First-principles data

Compound & Space group & Functional & Remark & Volume [A^3/atom] & experiment \\
\hline
NdVO4 & I41/amd & r2SCANh & - & 14.4 & volume 14.39 Å³/atom (diffraction) \\
LiZnPO4 & Cc & revPBE+D3 & - & 11.9 & volume 11.97 Å³/atom (diffraction) \\
V$_{3}$BiPb$_{3}$O$_{12}$ & Cc, #9 & MS2 & - & 16.4 & - \\
double perovskite TaYSr$_{2}$O$_{6}$ & - & DFT-LDA & - & 13.5 & volume 14.04 Å³/atom (293 K, diffraction) \\
dolerophanite (Cu$_{2}$O$_{5}$S) & - & HSE06 hybrid DFT & - & 12.2 & volume 11.94 Å³/atom (diffraction) \\
C14 Al$_{2}$Hf & - & PET-OMat (a learned potential that was trained on PBE), at its own relaxed structure and not DFT's & - & 17.3 & - \\
pyrite-type OsS$_{2}$ & - & r2SCAN+D4 & - & 14.8 & volume 14.79 Å³/atom (diffraction) \\
AlB2-type HfB$_{2}$ & - & r2SCAN+D3 & - & 9.8 & volume 9.90 Å³/atom (diffraction) \\
D022 Al$_{3}$Ta & I4/mmm, #139 & rVV10 & - & 16.0 & volume 15.75 Å³/atom (293 K, diffraction) \\
dimorphite (As$_{4}$S$_{3}$) & Pnma, #62 & HSEsol & - & 27.2 & volume 26.28 Å³/atom (diffraction) \\
HgPt & P4/mmm, #123 & OFR2 & - & 17.3 & volume 16.88 Å³/atom (diffraction) \\
Ti4O7 & P-1 & GGA-PBE & - & 10.7 & volume 10.57 Å³/atom (diffraction) \\
Nb$_{2}$CuTl$_{3}$Se$_{12}$ & P2$_{1}$/c, #14 & HSE06+D3 & D3 may have made this false & 26.0 & volume 26.09 Å³/atom (175 K, diffraction) \\
tetragonal spinel LiZnNbO4 & P4322 & r2SCAN+D4 & - & 10.9 & volume 11.07 Å³/atom (293 K, diffraction) \\
MnNaF$_{3}$ & Pnma, #62 & HSE06 hybrid DFT & - & 12.8 & volume 12.76 Å³/atom (diffraction) \\
Sn$_{2}$RbBr$_{5}$ & I4/mcm, #140 & revPBE+D3 & - & 31.9 & - \\
ScNi & Pm-3m & PET-OMat (a learned potential that was trained on PBE), at its own relaxed structure and not DFT's & - & 15.8 & volume 15.94 Å³/atom (diffraction) \\
LuCd$_{4}$O$_{10}$B$_{3}$ & Cm, #8 & r2SCAN0 & - & 11.6 & volume 11.77 Å³/atom (293 K, diffraction) \\
CuAu-I-type PtMn & - & GGA-PBE & - & 14.6 & volume 13.79 Å³/atom (diffraction) \\
delta-PbCsI$_{3}$ & - & vdW-DF-cx & - & 43.8 & volume 47.46 Å³/atom (295 K, diffraction) \\
FeNdO$_{3}$ perovskite & - & vdW-DF3-opt2 & - & 11.8 & volume 11.82 Å³/atom (293 K, diffraction) \\
SrO$_{2}$ & I4/mmm, #139 & PET-OMat (a learned potential that was trained on PBE), at its own relaxed structure and not DFT's & - & 14.5 & volume 13.76 Å³/atom (diffraction) \\
cubic SnBaO$_{3}$ & - & PBE+D3 & - & 14.3 & volume 13.87 Å³/atom (diffraction) \\
hexagonal LaBr$_{3}$ & - & PET-OMat (a learned potential that was trained on PBE), at its own relaxed structure and not DFT's & - & 32.3 & volume 30.98 Å³/atom (diffraction) \\